Q: What does PBEsol give for Cr3MnGaSn (P4mm) (using the Cr3MnGaAl cell parameters)?
A: The DOS within ~0.2 eV of E_F is 0.767 states/eV per atom.

Task: estimate the PBE result for WPtPd (Imm2) (-2.4% biaxial strain in the (001) plane).
Answer: DOS within ~0.2 eV of E_F 0.545 states/eV per atom and Fermi-surface average of v_F 5.181 10⁵ m/s

Q: What does rVV10 give for WSiC2 (P3m1) (+4.5% [11-20]/[1-100] shear strain)?
A: The DOS within ~0.2 eV of E_F is 0.385 states/eV per atom.

Q: What does PBE give for LaFeO3 (R-3c) (treated as non-magnetic)?
A: The DOS within ~0.2 eV of E_F is 1.184 states/eV per atom.

Q: What does revPBE give for Au3NiSn4 (P-3m1)?
A: The DOS within ~0.2 eV of E_F is 0.391 states/eV per atom.

Task: estimate the PBEsol result for KLaNb2O6 (P4/mmm) (+3.6% [001]/[100] shear strain).
Answer: DOS within ~0.2 eV of E_F 0.287 states/eV per atom

Q: What does PBEsol give for ordered Hf0.5Ti0.5N (P4/mmm)?
A: The DOS within ~0.2 eV of E_F is 0.392 states/eV per atom and the Fermi-surface average of v_F is 7.679 10⁵ m/s.

Q: What does optB88-vdW give for Cu4As2S (P4/mmm)?
A: The DOS within ~0.2 eV of E_F is 0.538 states/eV per atom.

Q: What does PBE give for SrSc2NbO6 (R32)?
A: The DOS within ~0.2 eV of E_F is 0.486 states/eV per atom.

Q: What does r2SCAN give for TiTaNbN3 (P3m1)?
A: The DOS within ~0.2 eV of E_F is 0.401 states/eV per atom.

Task: estimate the LAK result for NbC (Fm-3m) (on the lattice of HfC).
Answer: DOS within ~0.2 eV of E_F 0.405 states/eV per atom and Fermi-surface average of v_F 7.670 10⁵ m/s

Q: What does r2SCAN give for Mo4IrPt2Ag (Pmm2) (-0.75% biaxial strain in the (001) plane)?
A: The DOS within ~0.2 eV of E_F is 0.602 states/eV per atom, the total energy per atom referenced to zero strain is 3.099 meV atom⁻¹ and the mean in-plane stress σ_∥ (positive = tensile) is -4.280 GPa.

Q: What does PBEsol give for L12 VPd3?
A: The DOS within ~0.2 eV of E_F is 1.139 states/eV per atom, the Fermi-surface average of v_F is 2.257 10⁵ m/s, the spin polarization near the Fermi level is 90.25 %, the arithmetic mean of the Voigt and Reuss shear moduli is 97.69 GPa, the Young's modulus (Voigt–Reuss–Hill average) is 254.1 GPa and the elastic modulus C11 is 300.1 GPa.
When VPd3 (I4/mmm) is measured, the shear modulus is 75.5 GPa (ultrasonic sound velocities at 10 MHz).

Q: What does PW91 give for L10 FeNi (P4/mmm) (-2% biaxial strain in the (001) plane)?
A: The DOS within ~0.2 eV of E_F is 0.633 states/eV per atom, the Fermi-surface average of v_F is 4.619 10⁵ m/s, the spin polarization near the Fermi level is -19.25 % and the maximum site-projected spin moment is 2.466 μB.
Experiment gives unstrained Fe0.5Ni0.5 (alloy, Fm-3m) an ordered moment of 2.54 μB (single crystal, for Fe, 300 K, disordered, neutron scattering).

Task: estimate the PBE result for TiTaAl6 (Cmmm) (-1% biaxial strain in the (001) plane).
Answer: DOS within ~0.2 eV of E_F 0.290 states/eV per atom

Task: estimate the PBE+SOC result for SnAl2 (Immm) (+0.8% biaxial strain in the (010) plane).
Answer: DOS within ~0.2 eV of E_F 0.453 states/eV per atom and Fermi-surface average of v_F 13.84 10⁵ m/s

Task: estimate the r2SCAN result for B2 RuGa.
Answer: DOS within ~0.2 eV of E_F 0.860 states/eV per atom, Fermi-surface average of v_F 4.965 10⁵ m/s, arithmetic mean of the Voigt and Reuss shear moduli 103.2 GPa, Young's modulus (Voigt–Reuss–Hill average) 268.9 GPa, elastic modulus C11 332.1 GPa and elastic modulus C12 173.6 GPa

Task: estimate the LDA result for Mo4MnFeB4 (P4/m).
Answer: DOS within ~0.2 eV of E_F 0.594 states/eV per atom, spin polarization near the Fermi level -5.66 % and maximum site-projected spin moment 1.497 μB

Q: What does TPSS give for PtNi5Al2 (R-3m) (remark: doubtful)?
A: The DOS within ~0.2 eV of E_F is 0.766 states/eV per atom.

Q: What does PBEsol give for Pt5Ge2Si3 (C2/m) (on the lattice of Co5Ge2Si3)?
A: The DOS within ~0.2 eV of E_F is 0.277 states/eV per atom.

Q: What does rVV10 give for SnSSe (R3m) (on the lattice of WSSe)?
A: The DOS within ~0.2 eV of E_F is 0.590 states/eV per atom and the Fermi-surface average of v_F is 7.065 10⁵ m/s.

Task: estimate the PBE+D3 result for Cu2PbSnTe4 (I-4) (+0.8% biaxial strain in the (100) plane).
Answer: DOS within ~0.2 eV of E_F 0.561 states/eV per atom, total energy per atom referenced to zero strain -0.457 meV atom⁻¹ and mean in-plane stress σ_∥ (positive = tensile) 0.219 GPa

Task: estimate the PBEsol result for a sheet of Zr2Sn2SSe7 (+2.4% uniaxial strain in its plane, at right angles to a shortest lattice vector).
Answer: DOS within ~0.2 eV of E_F 0.183 states/eV per atom, total energy per atom referenced to zero strain 3.019 meV atom⁻¹ and in-plane uniaxial stress (+ tensile, − compressive) 1.109 N/m

Task: estimate the r2SCAN+rVV10 result for KAsTe2 (P4/mbm).
Answer: DOS within ~0.2 eV of E_F 0.634 states/eV per atom

Task: estimate the LDA result for ordered MnSe0.5Te0.5 (P-6m2) (-0.5% biaxial strain parallel to (11-20)) (remark: doubtful).
Answer: DOS within ~0.2 eV of E_F 0.165 states/eV per atom

Q: What does PBEsol give for BaFe2TiO6 (P4/mmm) (remark: doubtful)?
A: The DOS within ~0.2 eV of E_F is 0.612 states/eV per atom, the spin polarization near the Fermi level is -71.67 % and the maximum site-projected spin moment is 2.397 μB.

Q: What does PBE+D3 give for LaCu2 (P6/mmm)?
A: The DOS within ~0.2 eV of E_F is 0.582 states/eV per atom and the Fermi-surface average of v_F is 5.596 10⁵ m/s.

Q: What does r2SCAN give for Fe3Co2Ni (P4/mmm)?
A: The DOS within ~0.2 eV of E_F is 0.823 states/eV per atom, the spin polarization near the Fermi level is -66.76 % and the maximum site-projected spin moment is 3.074 μB.

Task: estimate the WC result for CsCl-type IrAl (remark: doubtful).
Answer: DOS within ~0.2 eV of E_F 0.239 states/eV per atom

Q: What does PBEsol give for L10 CuAu (P4/mmm)?
A: The DOS within ~0.2 eV of E_F is 0.291 states/eV per atom.

Task: estimate the r2SCAN+rVV10 result for NbWS2Se2 (P3m1).
Answer: DOS within ~0.2 eV of E_F 0.443 states/eV per atom

Task: estimate the LDA result for SnSe (P42/mmc) (using the PtSe cell parameters) (remark: doubtful).
Answer: DOS within ~0.2 eV of E_F 0.477 states/eV per atom